Calculated properties

Formula	Symmetry	Theory	Remark	Volume per atom [Å3/atom]	observed
CO3Rb2	No. 14	DFT-r2SCAN	-	18.0	volume 17.97 Å³/atom (diffraction)
AgIn3K2Se6	No. 15	HSE06+D3	-	28.8	volume 29.69 Å³/atom (293 K, diffraction)
iron pyrite (FeS2)	-	PBE+U	-	17.9	volume 13.24 Å³/atom (diffraction)
BaCuFSe	No. 129	r2SCAN+D4	-	20.2	-
AlCNb2 MAX phase	No. 194	HSE06+D3	-	13.8	-
HfPtSn	No. 216	PET-OMATPES (a learned potential that was trained on r2SCAN), at its own relaxed structure and not DFT's	-	21.3	volume 20.94 Å³/atom (diffraction)
Pb2Nb2O3(SeO3)4	C2/c	DFT-PBEsol	-	15.6	volume 15.45 Å³/atom (293 K, diffraction)
L12 Pt3Sc	-	optB86b-vdW	-	15.8	volume 15.50 Å³/atom (diffraction)
orthorhombic CdCu2GeS4	-	r2SCAN-L	-	20.0	volume 19.85 Å³/atom (diffraction)
BaF4Mn	No. 36	revTPSS	-	16.1	volume 15.93 Å³/atom (255 K, diffraction)
Lu5Si3	No. 193	MACE-MPA-0 (a learned potential that was trained on PBE), at its own relaxed structure and not DFT's	-	22.8	volume 22.35 Å³/atom (diffraction)
Bi2O5Sr2	No. 62	DFT-PBE	-	19.7	-
SrGa2S4	Fddd	RPBE	-	25.6	-
Pd2SnZr	No. 225	DFT-r2SCAN	-	17.9	-
PbCl2-type BaI2	-	RPBE	it relaxed far from the starting structure	49.5	volume 42.18 Å³/atom (diffraction)
Ge3La5	No. 193	HSEsol	-	29.8	-